Compound, Space group, Case, Functional, Calculated band-gap energy [eV], experimental value
HfTiN2, P-3m1, "(10-10) surface, 7.9 Å film", DFT (LDA), 0.0, -
Ti2Ag, I4/mmm, -, DFT-PBEsol, 0.0, -
Ga4AlP2As3, "Cm, monoclinic", -, DFT (LDA), 1.1, -
ZrSiC2, "P6_3mc, hexagonal", "(10-10) slab, d_slab = 8.5 Å", HSE06@PBE, 0.8, -
WMoS4 (tungsten molybdenum sulfide), "Pm, monoclinic", "atomically thin sheet, 2-layer slab", revTPSS, 1.2, "WMoS4 (alloy, P63/mmc): band gap = 2.2 eV (1 layer, 300 K, scanning tunnelling spectroscopy)"
intermetallic TaW2, -, "slab model of the (10-10) surface, parent-cubic {211} orientation, with a thickness of about 8 Å", LDA (VWN), 0.0, -
Sn3S2Se4, "Cm, monoclinic", "atomically thin sheet, 2-layer slab", DFT (LDA), 0.7, -
zincblende CuBr, -, -, PBE0, 2.9, "band gap = 2.94 eV (cubic, 293 K)"
Al6SiGe, "P-6m2, hexagonal", -, DFT-PBEsol, 0.0, -
Cs2FI, P4/mbm, -, GW (G0W0@PBE), 5.4, -
clinopyroxene MgGeO3, -, "(001) slab, d_slab = 10.2 Å", DFT-PBE, 2.5, "bulk MgGeO3 (Pbca): optical gap = 5.68 eV (polycrystal, 295 K, diffuse reflectance)"
Ga3P2As, Imm2, "(010) surface, 11.7 Å film", GLLB-SC, 1.7, -